Simulation summary

Cd3(SeO3)2(SeO4) (P2_1)
functional: DFT-HSE06
calculated band gap: 4.97 eV
lab value: band gap 4.39 eV (298 K, UV-vis diffuse reflectance)

Ca2In3Ga (Pmm2)
functional: DFT-r2SCAN
unscreened plasma energy of free electrons: 5.67 eV
least unscreened plasma energy over polarisations: 4.77 eV
lowest plasmon: 12.05 eV
plasmonic quality −ε1/ε2 at 633 nm: 0.44
sunlight absorbed by an opaque piece: 35 %
daylight through a 10 nm film: 25 %